Simulation summary

trigonal Al2Au (P-3m1, #164) by PET-OMat-S (machine-learned potential) → shear modulus (Hill average) 41.29 GPa, Young's modulus (Hill average) 108.5 GPa, elastic constant C11 116.7 GPa, elastic constant C12 64.95 GPa, elastic constant C13 82.95 GPa, elastic constant C33 238.4 GPa
Zn2SSe (P3m1), +2% biaxial strain in the (0001) plane, other dimensions held by DFT-PBE → lowest optical phonon at the zone centre (negative if imaginary) 62.29 cm⁻¹
In2TeS (Fmmm) by DFT (LDA) → lattice constant a 6.845 Å, lattice constant b 11.14 Å, lattice constant c 11.15 Å, density 6.081 g/cm³, mean distance to the nearest neighbour 2.779 Å, shortest distance from Te to its first shell of neighbours 2.791 Å
hexagonal ordered In0.5Ga0.5Te (P-6m2, #187) by SevenNet-l3i5+D3(BJ) (machine-learned potential) → energy of formation -0.3 eV per atom
trigonal SnCdSe2 (P3m1, #156), on the lattice of CdZnSe2 by DFT (LDA) → lowest optical phonon at the zone centre (negative if imaginary) -56.33 cm⁻¹
trigonal PbGe7 (P3m1, #156), -2% uniaxial strain along [0001] by AM05+SOC → calculated band gap 0.0 eV
hexagonal Mo3TaAs4 (P-6m2, #187), +2% uniaxial strain along [0001] by DFT-PBEsol → volume 16 Å³ per atom
CTiO4 (R-3m), at 8 GPa by MACE-MPA-0 (machine-learned potential) → volume 16 Å³ per atom
tetragonal Sn2Ru (I4/mcm, #140) by DFT-r2SCAN → volume 20 Å³ per atom [lab value: volume 19.37 Å³/atom (diffraction)]
orthorhombic ordered Ba0.5Sr0.5RuO3 (Amm2, #38) by DFT-PBE (remark: doubtful: it includes the strain energy of another functional's geometry) → energy of formation -1.7 eV per atom
rock-salt PbTe, -1.5% uniaxial strain along [111] by GFN1-xTB (tight binding) → energy relative to the unstrained cell 0.870 meV/atom, uniaxial stress, positive in tension -0.546 GPa
monoclinic Cr5Te8 (C2/m, #12) by DFT-PBEsol → net moment 0.6 μB per atom [lab value: CrTe1.6 (alloy, C2/m): saturation moment per atom 0.9231 μB (saturation magnetization)]
Ba2HfRuO6 (Fm-3m) by DFT-PBEsol → energy of formation -2.7 eV per atom
AsSbNP (P3m1), on the lattice of InSbNP by DFT-r2SCAN → density of states within about 0.2 eV of the Fermi level 0.335 states/eV per atom, mean Fermi velocity 4.703 10⁵ m/s
orthorhombic TaRuPb2O6 (Pmm2, #25) by rev-vdW-DF2 → density of states within about 0.2 eV of the Fermi level 0.308 states/eV per atom, spin polarisation near the Fermi level -45.31 %, largest spin moment on one atom 0.687 μB
orthorhombic NbBiK2O6 (Pmm2, #25) by DFT-PBEsol → energy of formation -1.9 eV per atom